With PBEsol+D3(BJ), we obtain for montroydite (HgO) [Pnma] (+1.5% uniaxial strain along [100]) (remark: doubtful: it relaxed to a cell whose proportions differ from the given one's by over 8%) a lowest zone-center optical phonon frequency (negative if imaginary) of 43.36 1/cm. With PBEsol, we obtain for MnFe6Co [P4/mmm] (-0.75% uniaxial strain along [001]) an average volume per atom of 10.8 A^3/atom. With r2SCAN+rVV10, we obtain for SrInN [P4/nmm, No. 129] a formation energy per atom of -0.67 eV/atom. With r2SCAN+rVV10, we obtain for TiMnTe4 [C2/m] (at 4 GPa) a cell parameter a of 13.80 angstrom, a cell parameter along the b axis of 3.770 angstrom, a lattice parameter c of 6.455 angstrom, a ρ of 6.849 g/cm^3, an average nearest-neighbour interatomic distance of 2.696 angstrom and a minimum distance from Ti to its nearest neighbors of 2.719 angstrom. With HSEsol, we obtain for D0a MoNi3 a near-Fermi-level density of states (DOS, window half-width ≈ 0.2 eV) of 0.445 states/eV per atom. With HSE06, we obtain for K2H4CoS2O10 [P-1] a magnetic moment per atom of 0.16 μB per atom. Calculations on Y5Te7 [C2/m, No. 12] with r²SCAN yield a formation energy per atom of -1.66 eV/atom. Calculations on BaPbI [R-3m, No. 166] with LDA (remark: doubtful: it includes the strain energy of another functional's geometry) yield a formation energy per atom of -1.28 eV/atom. Calculations on Rb2TeO2F4 [I4/m, No. 87] (-2.25% [100] uniaxial strain) with SCAN yield an E(ε) − E(0) of 0.766 meV/atom and a tension-positive uniaxial stress of -0.444 GPa. With PET-OMat-S (machine-learned potential), we obtain for Y4Hf3 [I4/mmm] a VRH shear modulus G of 22.08 GPa, a polycrystalline Young's modulus (Hill) of 57.96 GPa, an elastic constant C11 of 93.08 GPa, an elastic constant C12 of 18.19 GPa, an elastic constant C13 of 42.74 GPa and an elastic constant C33 of 69.88 GPa. With v2-sregTM, we obtain for HfTi2Se6 [P-31m] (P-31m order with 67% unlike pairs) a near-Fermi-level density of states (DOS, window half-width ≈ 0.4 eV) of 0.284 states/eV per atom. Calculations on ScRuC2 [P4/nmm] with r²SCAN (remark: without LO-TO splitting) yield a highest-frequency Γ mode without LO–TO splitting of 1213 1/cm. With r2SCAN+rVV10, we obtain for tungsten(VI) oxide [P6/mmm, No. 191] a formation energy per atom of -1.97 eV/atom. As measured, WO3 (P21/c) has a formation enthalpy of -842.9 kJ/mol. Calculations on CoNi3 [P-6m2] (+0.5% biaxial strain in the (0001) plane) with r2SCAN+rVV10 yield an average volume per atom of 10.5 A^3/atom. With PBEsol, we obtain for Co6PtGe4 [P3m1, No. 156] (under biaxial strain of +1.5% in the (0001) plane) a cell parameter a of 4.008 angstrom, a lattice parameter c of 10.21 angstrom, a ρ of 9.807 g/cm^3, an average nearest-neighbour interatomic distance of 2.353 angstrom, a minimum distance from Co to its nearest neighbors of 2.309 angstrom and a first-shell Co bond distance (max.) of 2.868 angstrom. With SCAN, we obtain for β-beryllia a lowest photon energy hν with α ≥ 10 μm⁻¹ of 8.832 eV, an optical reflectance for 589 nm light of 6.326 %, a real part of the complex refractive index at 589 nm of 1.672, an optical extinction coefficient at a wavelength of 589 nm of 0.000, a real part of the complex refractive index at 193 nm of 1.798 and an optical extinction coefficient at a wavelength of 193 nm of 0.000. As measured, BeO (hexagonal, P63mc) has a refractive index of 1.719 (293 K). With revTPSS, we obtain for BeCaO2 [I-42d, No. 122] a calculated lowest direct bandgap of 4.947 eV. With HSE06, we obtain for V2RhNi [P4/mmm] a formation energy per atom of -0.24 eV/atom. With PBEsol, we obtain for Mn2PtIn3 [P4/mmm] (on the lattice of Mn2NiIn3) a calculated band gap of 0.00 eV. Calculations on CrZn [P4/nmm] (spins 90° spiral) with LDA yield an average volume per atom of 12.1 A^3/atom. With r2SCAN+rVV10, we obtain for W2N [P-31m] (on the lattice of Cr2N) a calculated band gap of 0.00 eV. With LDA, we obtain for SnGe10C3 [Imm2, No. 44] a calculated band gap of 0.00 eV. With SCAN, we obtain for K4CdAsP [R3m, No. 160] (using the K4ZnAsP cell parameters) an effective mass of electrons of 0.28 m₀. Calculations on TaCr8 [I4/mmm, No. 139] (shear strain of +2.25% between the [100] and [001] directions) with PBEsol yield a near-Fermi-level density of states (DOS, window half-width ≈ 0.2 eV) of 0.621 states/eV per atom, an E(ε) − E(0) of 1.695 meV/atom and a σ_shear of 2.063 GPa.